TiTaO4 in I41md by r²SCAN => cell volume per atom 11.3 Å³ per atom
AgPS in Pnma, (001) plane strained biaxially by -2.4% by PBEsol+D3(BJ) (remark: doubtful: the gap is so narrow that the bands may be crossed or inverted) => computed band gap 0.07 eV
BeHg3S4 in I-42m, (001) plane strained biaxially by -0.5% by GGA-PBEsol (remark: without LO-TO splitting) => highest optical phonon frequency at Γ 511 cm⁻¹
RbICl2 in P63/mmc by r²SCAN => directional harmonic mean hole mass ⟨1/m_h*⟩⁻¹ 2.235 mₑ
Cs3RhF6 in R-3 by HSE12 => computed band gap 5.48 eV
FeSe in P63/mmc by GGA-PBEsol => cell volume per atom 14.5 Å³ per atom; vs expt.: volume 17.02 Å³/atom (diffraction)
AuAg4Sn in C2/m by r²SCAN => lattice constant a 9.355 angstrom, unit-cell edge length b 4.316 angstrom, c-axis length 5.858 angstrom, mass per unit volume 11.29 g/cc, avg. NN distance r_NN 2.886 angstrom, lattice parameter β (conventional cell) 111.6 °
3R-CuInO2 by HISS (remark: without LO-TO splitting) => highest optical phonon frequency at Γ 705 cm⁻¹; vs expt.: highest zone-centre phonon 678 cm⁻¹ (3-layer polytype, powder, Raman)